Task: estimate the PBE result for a nanosheet of indium gallium sulfide InGaS2 (with the lattice vectors of InGaSe2).
Answer: E_vac − E_VBM 6.1 eV

Task: estimate the WC result for the strontium vanadium arsenide SrVAs2 in P2_1/c, No. 14.
Answer: largest on-site spin moment 1.009 μ_B

Q: What does GFN1-xTB (tight binding) give for HfTi3O8 in Cm (-0.5% biaxial strain in the (100) plane) (remark: doubtful)?
A: The effective mass of electrons is 2.89 mₑ.

Q: What does LDA (VWN) give for SiPb in P6_3mc, No. 186 (remark: doubtful: it includes the strain energy of another functional's geometry)?
A: The energy per atom referenced to the I-4m2 structure is -32.30 meV per atom.

Task: estimate the PBE result for the titanium manganese germanide TiMnGe in Ima2, No. 46.
Answer: a-axis lattice constant 7.275 Å, unit cell dimension b 11.05 Å and c-axis length 6.405 Å

Q: What does rSCAN give for ZrSiC2 in P3m1, No. 156 (remark: doubtful)?
A: The harmonic mean of the directional hole effective masses is 0.796 mₑ.

Q: What does PBE give for the indium gallium aluminum nitride In2Ga3Al3N8 in Pm, No. 6 (under +3.38% shear between [001] and [010]) (remark: doubtful: the differences between the cells may be largely numerical noise or rounding)?
A: The harmonic mean of the directional hole effective masses is 0.582 mₑ.

Q: What does PBE give for TiV2As in I4/mcm?
A: The cell volume per atom is 15 Å³ per atom.

Task: estimate the PBE result for W2CrAlN2 in P4mm.
Answer: cell volume per atom 12 Å³ per atom

Task: estimate the PBEsol result for the tin lead phosphide Sn3Pb3P8 in P-6, No. 174 (at 1 GPa).
Answer: density of states within about 0.4 eV of the Fermi energy 0.500 states/eV per atom

Q: What does SevenNet-l3i5 (machine-learned potential) give for half-Heusler MnCoSb in F-43m?
A: The minimum optical phonon frequency ω_min at the Γ point (imaginary modes negative) is 162.1 1/cm.

Task: estimate the PBE+D3(BJ) result for MoN (molybdenum mononitride) in P6_3/mmc, No. 194.
Answer: ΔH_f -0.5 eV atom⁻¹
Measurements on MoN (phase not stated) find a formation enthalpy of -17 kcal/mol.

Task: estimate the AM05 result for the titanium niobium tungsten carbide TiNb5W2C4 in Pm, No. 6.
Answer: cell volume per atom 13 Å³ per atom

Task: estimate the PBE result for the thallium sodium barium iodide TlNaBa2I6 in P4/mmm, No. 123.
Answer: cell volume per atom 61 Å³ per atom

Q: What does PET-OMat-S (machine-learned potential) give for Mn3NCl3 in Pm-3m, No. 221?
A: The Hill shear modulus is 28.18 GPa, the modulus of elasticity (Hill average) is 72.81 GPa, the c11 is 99.06 GPa, the c12 is 37.91 GPa and the c44 is 26.69 GPa.

Q: What does PET-OMAD-S (machine-learned potential) give for the thallium lead selenide Tl2PbSe3 in C2/m, No. 12?
A: The minimum optical phonon frequency ω_min at the Γ point (imaginary modes negative) is 24.19 1/cm.

Q: What does PBE give for the bismuth gallium nitride BiGaN2 in R-3m, No. 166?
A: The cell volume per atom is 13 Å³ per atom.

Task: estimate the PBE result for the rubidium copper selenide Rb5CuSe3 in P-62m, No. 189 (+1% biaxial strain parallel to (11-20)).
Answer: a-axis lattice constant 9.156 Å, c-axis length 5.241 Å, calculated density 3.205 g/cm³, avg. NN distance r_NN 3.006 Å, shortest Rb–neighbor distance in the first coordination shell 3.362 Å and maximum first-shell Rb–neighbour separation r_max 3.566 Å

Q: What does PBEsol give for BiBaO2Br in I4mm, No. 107?
A: The ΔH_f is -1.9 eV atom⁻¹.

Task: estimate the GFN1-xTB (tight binding) result for diamond (carbon).
Answer: Hill shear modulus 508.3 GPa, modulus of elasticity (Hill average) 1156 GPa, energy per atom referenced to the P63/mmc structure -212.2 meV per atom, Poisson's ratio ν_H in the Hill approximation 0.137 and Vickers hardness (empirical model) 76.75 GPa
As measured, it has a shear modulus of 535 GPa (diamond, isotropic average), a Young's modulus of 1141 GPa (diamond, natural diamond), a Poisson's ratio of 0.069 (diamond, CVD diamond) and a Knoop hardness of 8000 kgf/mm², or 78.45 GPa (diamond, natural).

Task: estimate the PET-OMat-S+D3(BJ) (machine-learned potential) result for β-anhydrous magnesium chloride in P-3m1, No. 164.
Answer: cell volume per atom 22 Å³ per atom
In the lab, it shows a volume of 22.68 Å³/atom (diffraction).

Task: estimate the PBE+D3(BJ) result for the cadmium mercury sulfide CdHgS2 in P-4m2, No. 115 (under +6.75% shear between [110] and [001]).
Answer: minimum optical phonon frequency ω_min at the Γ point (imaginary modes negative) 30.60 1/cm

Task: estimate the MACE-MPA-0 (machine-learned potential) result for anatase iridium(IV) oxide in I4_1/amd, No. 141.
Answer: Debye temperature Θ_D from the average sound velocity 288.1 K

Task: estimate the PBE result for Pt7GeSi in P3m1, No. 156.
Answer: cell volume per atom 16 Å³ per atom